According to DFT (PBEsol), tetragonal Ni₈Ga (I4/mmm, #139) has a density of states within about 0.2 eV of the Fermi level of 1.390 states/eV per atom, a spin polarisation near the Fermi level of -58.62 %, a shear modulus (Hill average) of 95.10 GPa, a Young's modulus (Hill average) of 249.4 GPa, an elastic constant C11 of 377.5 GPa and an elastic constant C12 of 102.3 GPa.
At the r2SCAN-L level, PtAu2Zn (P4mm) shows a density of states within about 0.2 eV of the Fermi level of 0.291 states/eV per atom and a mean Fermi velocity of 10.04 10⁵ m/s.
According to r2SCAN+rVV10, orthorhombic CuSiSO₂ (Pmc2₁, #26) (at 4 GPa) has a density of states within about 0.2 eV of the Fermi level of 0.289 states/eV per atom and a spin polarisation near the Fermi level of -71.23 %.
At the DFT (PBEsol) level, rhombohedral ScAu₂Ga₄ (R3̄m, #166) shows a density of states within about 0.2 eV of the Fermi level of 0.294 states/eV per atom, a shear modulus (Hill average) of 27.80 GPa, a Young's modulus (Hill average) of 76.48 GPa, an elastic constant C11 of 153.9 GPa, an elastic constant C12 of 74.32 GPa and an elastic constant C13 of 81.86 GPa.
According to DFT-LDA, rhombohedral ZnAlBiS (R3m, #160) has a density of states within about 0.2 eV of the Fermi level of 0.091 states/eV per atom.
At the DFT (PBEsol) level, orthorhombic ZrPd₅ (Cmmm, #65) shows a density of states within about 0.2 eV of the Fermi level of 0.446 states/eV per atom.
According to HSE12s, TaV2SiC4 (P3m1) (at 4.5 GPa) has a density of states within about 0.2 eV of the Fermi level of 0.159 states/eV per atom.
At the OFR2 level, L10 iron platinum (P4/mmm, #123) (at 6 GPa) shows a density of states within about 0.2 eV of the Fermi level of 0.586 states/eV per atom, a mean Fermi velocity of 5.578 10⁵ m/s, a spin polarisation near the Fermi level of -36.69 % and a largest spin moment on one atom of 2.918 μB. In the lab, FePt (P4/mmm) shows an ordered moment of 2.8 μB (for Fe, by neutron diffraction, on a bulk sample).
At the DFT (PBEsol) level, orthorhombic WCo (Pmma, #51) (-0.75% (001) biaxial strain) shows a density of states within about 0.2 eV of the Fermi level of 0.859 states/eV per atom, a mean Fermi velocity of 3.809 10⁵ m/s, an energy relative to the unstrained cell of 2.584 meV/atom and a mean in-plane stress, positive in tension of -4.451 GPa.
According to vdW-DF3-opt2, Ti3WAl2 (P4/mmm) has a density of states within about 0.2 eV of the Fermi level of 0.671 states/eV per atom.
According to r2SCAN+D3(BJ), rhombohedral Ca₂LaC₂ (R3̄m, #166) (at the lattice parameters of Ca₂LaN₂) has a density of states within about 0.2 eV of the Fermi level of 1.460 states/eV per atom.
According to r2SCAN meta-GGA, rhombohedral PdAu₂Sn₄ (R3̄m, #166) (uniaxially strained by +3% along [0001]) has a density of states within about 0.2 eV of the Fermi level of 0.390 states/eV per atom, an energy relative to the unstrained cell of 4.105 meV/atom and a uniaxial stress, positive in tension of 1.907 GPa.
At the r2SCAN-L level, Pt2Pd2In (Immm) shows a density of states within about 0.2 eV of the Fermi level of 0.799 states/eV per atom.
At the MS1 level, orthorhombic Ca₂ScN₃ (Immm, #71) (remark: doubtful: a missing or small moment may come from starting with too little spin, or none) shows a density of states within about 0.2 eV of the Fermi level of 0.980 states/eV per atom.
According to AM05, tetragonal MgMnPt₄Au₂N₂ (I4/mmm, #139) (at the lattice parameters of MgMnNi₄Au₂N₂) has a density of states within about 0.2 eV of the Fermi level of 0.433 states/eV per atom, a spin polarisation near the Fermi level of -22.93 % and a largest spin moment on one atom of 2.932 μB.
At the revTPSS level, hexagonal Mg₅Si (P6̄2m, #189) (remark: doubtful) shows a density of states within about 0.2 eV of the Fermi level of 0.395 states/eV per atom.
At the WC level, trigonal GaBNSb (P3m1, #156) (+3.6% (0001) biaxial strain) shows a density of states within about 0.2 eV of the Fermi level of 0.149 states/eV per atom.
According to r2SCAN meta-GGA, YIrInGa4 (P4/mmm) has a density of states within about 0.2 eV of the Fermi level of 0.256 states/eV per atom.
At the DFT (PBEsol) level, ScPd5Si (P4/mmm) shows a density of states within about 0.2 eV of the Fermi level of 0.180 states/eV per atom, a shear modulus (Hill average) of 74.36 GPa, a Young's modulus (Hill average) of 195.8 GPa, an elastic constant C11 of 254.4 GPa, an elastic constant C12 of 156.1 GPa and an elastic constant C13 of 125.7 GPa.
At the HSE06 hybrid DFT level, tetragonal Mo₂IrNiCu₂Al₂ (P4̄m2, #115) shows a density of states within about 0.2 eV of the Fermi level of 0.653 states/eV per atom.
According to LAK, tetragonal TaIrRhZn (I4̄m2, #119) (uniaxially strained by -0.75% along [001]) has a density of states within about 0.2 eV of the Fermi level of 0.253 states/eV per atom, a mean Fermi velocity of 7.504 10⁵ m/s, an energy relative to the unstrained cell of 0.458 meV/atom and a uniaxial stress, positive in tension of -1.446 GPa.
According to HSE06 hybrid DFT, rhombohedral Al₄P₃Bi (R3m, #160) has a density of states within about 0.2 eV of the Fermi level of 0.052 states/eV per atom.
According to HSEsol, TaTi2SiC4 (P3m1) (-1.6% uniaxial strain along [0001]) has a density of states within about 0.2 eV of the Fermi level of 0.192 states/eV per atom, an energy relative to the unstrained cell of 2.150 meV/atom and a uniaxial stress, positive in tension of -3.413 GPa.
At the DFT (PBEsol) level, Hf2ZrTiN4 (Pmmm) shows a density of states within about 0.2 eV of the Fermi level of 0.352 states/eV per atom, a shear modulus (Hill average) of 171.9 GPa, a Young's modulus (Hill average) of 428.0 GPa, a Poisson's ratio (Hill average) of 0.245, a longitudinal speed of sound in a polycrystal of 6.998 km/s and a transverse speed of sound in a polycrystal of 4.068 km/s.